DFT results

| Crystal | Space group | System | Theory | Calculated band gap [eV] | observed |
|---|---|---|---|---|---|
| tetragonal Ti4IrRh | P4/mmm | - | HSE06 | 0.00 | - |
| rhombohedral Sr4P2BrI | R-3m | - | PBEsol | 1.43 | - |
| orthorhombic ordered In0.5Al0.5N | Pmn2_1 | +1.6% uniaxial strain along [010], other dimensions held | HLE16 | 1.66 | In0.5Al0.5N (alloy, wurtzite, P63mc): optical gap = 2.56 eV (film, sputtered on sapphire, degenerate n-type 10^20-10^21 cm-3, Burstein-Moss shifted) |
| InScZnO4 | R3m | on the lattice of InGaZnO4 | LMBJ | 3.75 | - |
| trigonal In6As5N | P31m | -0.5% biaxial strain in the (10-10) plane | r2SCAN+D4 | 0.00 | - |
| cubic Mo6CuAg | Pm-3 | - | HSE06 | 0.00 | - |
| tetragonal BaScSe2F | P4/mmm | - | r2SCAN0+SOC | 2.68 | - |
| Fe6ZnGe | P4/mmm | -0.8% biaxial strain in the (001) plane | PBEsol+SOC | 0.00 | - |
| tetragonal BaSrCa2Bi2O | I4mm | - | PBEsol | 0.50 | - |
| trigonal SrPbCu2O2Te2 | P3m1 | - | HSEsol+SOC | 0.00 | - |
| trigonal SrAlSi2 | P-3m1 | - | HSE06 | 0.00 | - |
| hexagonal SrAg5 | P6/mmm | - | HSE06 | 0.00 | - |
| monoclinic Ba2AlGeP | P2_1/m | - | PBEsol+D3(BJ) | 0.00 | - |
| 2H-TaS2 | - | +3% uniaxial strain along [1-100] | LDA | 0.00 | - |
| rhombohedral ordered In0.25Ga0.75N | R3m | +2.25% shear strain between [1-100] and [11-20] | rVV10 | 0.47 | In0.25Ga0.75N (alloy, P63mc): band gap = 2.55 eV (film, 105 nm, 295 K, optical transmission) |
| chalcopyrite ZnSiN2 | - | at 5 GPa | CAM-B3LYP | 7.88 | - |